compound	space group	case	method	remark	result	measured
Y4AsSb2Se	Cmmm	-	HISS	doubtful: it includes the strain energy of another functional's geometry	total energy with respect to the P2/m-ordered phase 12.99 meV per atom	-
TeBiCl	P3m1	-	GLLB-SC	-	calculated Eg (direct) 2.449 eV	TeBiCl (P63mc): band gap 0.77 eV (an absorption edge that doping may raise slightly, at 5 K, by infrared transmission, on thin flakes)
CaCuCl4	I4/mcm	-	PBEsol	-	cell volume per atom 22.0 Å³/atom	-
orthorhombic Ag3Sn	-	+2% equibiaxial strain in (100), other strain components zero	HISS	-	calculated band-gap energy 0.00 eV	unstrained Ag3Sn (Pmmn): band gap 0 eV (a metal, no gap)
TaMoRh8	Cmmm	biaxially strained by +1% in the (001) plane	r2SCAN	-	electronic density of states near the Fermi level (within about 0.2 eV) 1.050 states/eV per atom; E_strained − E_unstrained 3.134 meV per atom; half-trace of the in-plane stress tensor (compression negative) 3.411 GPa	-
Sc2GeO5	C2/c	uniaxial strain ∥ [010]: +1%	r²SCAN+rVV10	-	average electron effective mass 0.78 mₑ	-
LiAg4Zn4	I4/mmm	-	r2SCAN	-	volumetric mass density 8.421 g/cm^3; average distance from each atom to its closest neighbor 2.690 Å; lattice parameter along the a axis 8.285 Å; lattice parameter c 4.022 Å; mean distance d_avg of the 12 nearest atoms from the Li site 2.744 Å	-
Xe	Im-3m	-	SevenNet-l3i5+D3(BJ) (machine-learned potential)	-	cell volume per atom 64.5 Å³/atom	-
S	R-3	at 1.5 GPa	LDA	-	average electron effective mass 0.85 mₑ	-
NaAu3MnTe4	P-43m	-	PBEsol+DMFT	-	largest long-lived d-shell local moment in the paramagnetic state 3.849 μ_B; maximum instantaneous local moment of a d shell 3.961 μ_B	-
MgBi2O4	C2/m	at 4.5 GPa	SevenNet-l3i5 (machine-learned potential)	-	cell volume per atom 13.6 Å³/atom	-
K2VCl5Br	I4mm	-	PBEsol	-	magnetic moment per atom 0.11 Bohr magnetons per atom	-
HfIn2F8	C2/m	-	PBEsol	-	static relative permittivity 7.0	-
Y2AuAg3	P4mm	-	vdW-DF-cx	-	electronic density of states near the Fermi level (within about 0.2 eV) 0.392 states/eV per atom	-
C18H10Cl2O2S2	P-1	P = 3 GPa	r²SCAN+D3(BJ)	doubtful	directional harmonic mean hole mass ⟨1/mh*⟩⁻¹ 3.021 mₑ	-
Hf3In2	R-3m	-	r2SCAN	-	reflectivity at 589 nm 50.32 %; real refractive index (589 nm) 3.456; extinction coefficient at 589 nm 2.823; real refractive index (193 nm) 1.381; extinction coefficient at 193 nm 2.252	-
Ti4CoNi3	Cm	Cm configuration, 50% heteroatomic pairs	PBEsol	-	electronic density of states near the Fermi level (within about 0.4 eV) 0.846 states/eV per atom	-
BeHgCdS3	Imm2	in the BeHgZnS3 lattice	r2SCAN	-	average distance from each atom to its closest neighbor 2.287 Å; mean distance d_avg of the 4 nearest atoms from the Cd site 2.450 Å	-
C3HClTe3	P2_1/c	-	DD-r²SCANH	-	calculated band-gap energy 1.78 eV	-
BeSe2	Pnnm	P = 6 GPa	HSE06	-	cell volume per atom 16.3 Å³/atom	-
MgZrCd	P4/nmm	-	HSE06	-	calculated band-gap energy 0.00 eV	-
chalcopyrite AgGaS2	I-42d	biaxially strained by -0.8% in the (100) plane	r2SCAN	-	cell volume per atom 21.4 Å³/atom	unstrained AgGaS2 (I-42d): volume 21.30 Å³/atom (diffraction)
Mo3IrN	Pm-3m	in the Cr3IrN lattice	vdW-DF-C09	-	calculated band-gap energy 0.00 eV	-
Rh4Ni2Pd3	Immm	-	MACE-MPA-0 (machine-learned potential)	-	bulk modulus B0 197 GPa	-